Simulation summary

Sc4BiSe3 (Pmmm) | WC | density of states within about 0.2 eV of the Fermi energy 0.591 states/eV per atom
MgSc2ZrO (P4/mmm) | vdW-DF-C09 | density of states within about 0.2 eV of the Fermi energy 0.618 states/eV per atom
Ca2IrO4 (I4/mmm) | BEEF-vdW | density of states within about 0.2 eV of the Fermi energy 0.558 states/eV per atom | Hill-averaged shear modulus GH 50.71 GPa | E_Hill 135.8 GPa | C11 222.0 GPa | C12 138.1 GPa | C13 70.67 GPa
Co6SiGe3 (Cm), uniaxial strain ε = -1.2% along [001] | r²SCAN (remark: doubtful: the average over energy may be far from the value at the Fermi level itself, and can even change the other way) | density of states within about 0.2 eV of the Fermi energy 0.385 states/eV per atom
Fe5Si (P-3m1), (0001) plane strained biaxially by +0.5% | LDA | density of states within about 0.2 eV of the Fermi energy 1.028 states/eV per atom | spin polarisation in the vicinity of the Fermi level 11.22 % | maximum local spin moment 2.275 Bohr magnetons
sudovikovite (platinum diselenide), uniaxial strain ε = -1% along [11-20] | r2SCAN+rVV10 | density of states within about 0.2 eV of the Fermi energy 0.141 states/eV per atom
PuRu (Pm-3m) | AM05 (remark: doubtful) | density of states within about 0.2 eV of the Fermi energy 2.480 states/eV per atom | mean Fermi speed 1.650 10⁵ m/s | spin polarisation in the vicinity of the Fermi level 79.84 % | maximum local spin moment 4.698 Bohr magnetons
Zr2WGe6 (C222) | HSE06 | density of states within about 0.2 eV of the Fermi energy 0.200 states/eV per atom
SrPd2O6 (P-31m) | r²SCAN | density of states within about 0.2 eV of the Fermi energy 1.073 states/eV per atom | Hill-averaged shear modulus GH 33.79 GPa | E_Hill 90.96 GPa | C11 184.2 GPa | C12 108.8 GPa | C13 67.48 GPa
BaPtIrSi2 (I-4m2) | HSE06 | density of states within about 0.2 eV of the Fermi energy 0.297 states/eV per atom
FeNb2Ga2 (P4/mbm) | optB88-vdW | density of states within about 0.2 eV of the Fermi energy 0.566 states/eV per atom | spin polarisation in the vicinity of the Fermi level 14.25 % | maximum local spin moment 2.222 Bohr magnetons
B1 cadmium telluride, (111) plane strained biaxially by +0.75% | vdW-DF3-opt2 | density of states within about 0.2 eV of the Fermi energy 0.488 states/eV per atom | mean Fermi speed 5.526 10⁵ m/s | E(ε) − E(0) 0.468 meV atom⁻¹ | average in-plane stress (tensile positive) 0.490 GPa
Al5N2P2Sb (R3m) | r²SCAN (remark: doubtful) | density of states within about 0.2 eV of the Fermi energy 0.203 states/eV per atom
CsCl-type cobalt monosilicide (Pm-3m), (001) plane strained biaxially by -3% | r2SCAN-L | density of states within about 0.2 eV of the Fermi energy 0.451 states/eV per atom | mean Fermi speed 4.066 10⁵ m/s | spin polarisation in the vicinity of the Fermi level -25.49 % | maximum local spin moment 0.595 Bohr magnetons | average in-plane stress (tensile positive) -0.236 GPa
Ta3Co2Cu (P4/mmm) | BEEF-vdW | density of states within about 0.2 eV of the Fermi energy 1.060 states/eV per atom
Zr2AuIn3 (R-3m) | r²SCAN | density of states within about 0.2 eV of the Fermi energy 0.569 states/eV per atom
La2GaAl2Ge (P-6m2) | optB88-vdW | density of states within about 0.2 eV of the Fermi energy 0.449 states/eV per atom
Lu2SnO (P4/nmm), +4.5% uniaxial strain along [110] | HSE06 | density of states within about 0.2 eV of the Fermi energy 0.093 states/eV per atom
D019 Fe3Ge, uniaxial strain ε = +1.2% along [0001] | GGA-PBEsol | density of states within about 0.2 eV of the Fermi energy 0.706 states/eV per atom | spin polarisation in the vicinity of the Fermi level -25.73 % | maximum local spin moment 2.090 Bohr magnetons | E(ε) − E(0) 1.427 meV atom⁻¹ | uniaxial stress σ (positive in tension) 3.520 GPa [lab value: unstrained Fe3Ge (hexagonal kagome, Mn3Sn type, P63/mmc): ordered moment = 2 μB (for Fe)]
Ca3Ga4Si2 (C2/m), uniaxial strain ε = +1% along [100] | GAM | density of states within about 0.2 eV of the Fermi energy 0.321 states/eV per atom
Ti3MoCu3 (R3m), under 4.5 GPa | r²SCAN | density of states within about 0.2 eV of the Fermi energy 0.829 states/eV per atom
Ta3Co3Al2 (R32) | N12 | density of states within about 0.2 eV of the Fermi energy 0.773 states/eV per atom
Co2WSi2 (I4/mmm) | HSE06 | density of states within about 0.2 eV of the Fermi energy 0.364 states/eV per atom | Hill-averaged shear modulus GH 107.7 GPa | E_Hill 283.3 GPa | C11 379.2 GPa | C12 203.9 GPa | C13 177.0 GPa
Y4SeS2 (R-3m) | r2SCAN+rVV10 | density of states within about 0.2 eV of the Fermi energy 0.465 states/eV per atom | Hill-averaged shear modulus GH 40.44 GPa | E_Hill 103.6 GPa | C11 141.5 GPa | C12 31.63 GPa | C13 58.44 GPa